compound & symmetry & method & remark & result & expt. \\
\hline
trirutile V$_{2}$WO$_{6}$ & - & r2SCAN+U & - & maximum local magnetic moment 1.51 Bohr magnetons; saturation magnetisation μ_0M_s 0.00 T; magnetic energy difference ΔE = E$_{other}$ − E$_{FM}$ (lowest-energy other order) -20 meV per magnetic atom & ordered moment 0.9 μB (for V, neutron powder diffraction) \\
monoclinic Ag8 Ge7 P24 Pd1 Si8 & No. 8 & r2SCAN meta-GGA & the magnetic order is undecided & maximum local magnetic moment 0.19 Bohr magnetons; saturation magnetisation μ_0M_s 0.00 T; unsigned degree of spin polarisation at E$_{F}$ 0.00 %; magnetic energy difference ΔE = E$_{other}$ − E$_{FM}$ (lowest-energy other order) -1 meV per magnetic atom & - \\
cubic In7 Pu1 & No. 225 & r2SCAN meta-GGA & the magnetic order is undecided & maximum local magnetic moment 5.32 Bohr magnetons; saturation magnetisation μ_0M_s 0.33 T; unsigned degree of spin polarisation at E$_{F}$ 6 % & - \\
orthorhombic Cr2 Ga6 Hf3 & No. 59 & r2SCAN meta-GGA & - & maximum local magnetic moment 2.97 Bohr magnetons; saturation magnetisation μ_0M_s 0.00 T; unsigned degree of spin polarisation at E$_{F}$ 0.00 %; magnetic energy difference ΔE = E$_{other}$ − E$_{FM}$ (lowest-energy other order) -241 meV per magnetic atom & - \\
monoclinic Nb1 O8 V3 & No. 10 & HSE06 hybrid DFT & the magnetic order is undecided & maximum local magnetic moment 1.48 Bohr magnetons; saturation magnetisation μ_0M_s 0.37 T; magnetic energy difference ΔE = E$_{other}$ − E$_{FM}$ (lowest-energy other order) 0.0 meV per magnetic atom & - \\
monoclinic Fe1 Sb1 Te1 & No. 14 & r2SCAN meta-GGA & - & maximum local magnetic moment 1.51 Bohr magnetons; saturation magnetisation μ_0M_s 0.00 T; unsigned degree of spin polarisation at E$_{F}$ 0.00 %; magnetic energy difference ΔE = E$_{other}$ − E$_{FM}$ (lowest-energy other order) -44 meV per magnetic atom & - \\
Fe2Al & P-3m1 & r2SCAN meta-GGA & - & maximum local magnetic moment 2.55 Bohr magnetons; saturation magnetisation μ_0M_s 1.51 T; unsigned degree of spin polarisation at E$_{F}$ 16 %; magnetic energy difference ΔE = E$_{other}$ − E$_{FM}$ (lowest-energy other order) 111 meV per magnetic atom & - \\
triclinic Hf15 Mn1 O32 & No. 1 & r2SCAN meta-GGA & the magnetic order is undecided & maximum local magnetic moment 2.56 Bohr magnetons; saturation magnetisation μ_0M_s 0.07 T; magnetic energy difference ΔE = E$_{other}$ − E$_{FM}$ (lowest-energy other order) 0.0 meV per magnetic atom & - \\
monoclinic Fe1 Ga1 Mn4 & No. 12 & r2SCAN meta-GGA & - & maximum local magnetic moment 3.43 Bohr magnetons; saturation magnetisation μ_0M_s 0.00 T; unsigned degree of spin polarisation at E$_{F}$ 0.00 %; magnetic energy difference ΔE = E$_{other}$ − E$_{FM}$ (lowest-energy other order) -170 meV per magnetic atom & - \\
AlCrW2O8 & P2/c & r2SCAN+U & - & maximum local magnetic moment 2.44 Bohr magnetons; saturation magnetisation μ_0M_s 0.00 T; magnetic energy difference ΔE = E$_{other}$ − E$_{FM}$ (lowest-energy other order) -21 meV per magnetic atom & - \\
CrTi3Te8 & C2/m & r2SCAN+rVV10 & - & maximum local magnetic moment 2.99 Bohr magnetons; saturation magnetisation μ_0M_s 0.00 T; unsigned degree of spin polarisation at E$_{F}$ 0.00 %; magnetic energy difference ΔE = E$_{other}$ − E$_{FM}$ (lowest-energy other order) -8 meV per magnetic atom & - \\
NiPt2Zn & Cmmm & r2SCAN meta-GGA & the magnetic order is undecided & maximum local magnetic moment 0.88 Bohr magnetons; saturation magnetisation μ_0M_s 0.24 T; unsigned degree of spin polarisation at E$_{F}$ 42 %; magnetic energy difference ΔE = E$_{other}$ − E$_{FM}$ (lowest-energy other order) 0.0 meV per magnetic atom & - \\
Ba16Zr7RuO32 & P4/mmm & r2SCAN0 & the magnetic order is undecided & maximum local magnetic moment 1.18 Bohr magnetons; saturation magnetisation μ_0M_s 0.03 T & - \\
hexagonal Ca1 In3 Nd5 & No. 189 & r2SCAN meta-GGA & 4f moments left out & maximum local magnetic moment 0.32 Bohr magnetons; saturation magnetisation μ_0M_s 0.08 T; unsigned degree of spin polarisation at E$_{F}$ 31 %; magnetic energy difference ΔE = E$_{other}$ − E$_{FM}$ (lowest-energy other order) 5 meV per magnetic atom & - \\
γ-NaFeO$_{2}$ & - & HSE06 hybrid DFT & - & maximum local magnetic moment 3.74 Bohr magnetons; saturation magnetisation μ_0M_s 0.00 T; magnetic energy difference ΔE = E$_{other}$ − E$_{FM}$ (lowest-energy other order) -289 meV per magnetic atom & NaFeO2 (R-3m): saturation moment per atom 1.25 μB (in a saturating field, pulsed-field magnetization to 25 T); NaFeO2 (β, Pna21): ordered moment 4.2 μB (for Fe, 290 K) \\
orthorhombic Mn2 Pd3 & No. 65 & r2SCAN meta-GGA & - & maximum local magnetic moment 4.14 Bohr magnetons; saturation magnetisation μ_0M_s 0.00 T; unsigned degree of spin polarisation at E$_{F}$ 0.00 %; magnetic energy difference ΔE = E$_{other}$ − E$_{FM}$ (lowest-energy other order) -140 meV per magnetic atom & Mn2 Pd3 (phase not stated): ordered moment 4.1 μB (for Mn, neutron diffraction) \\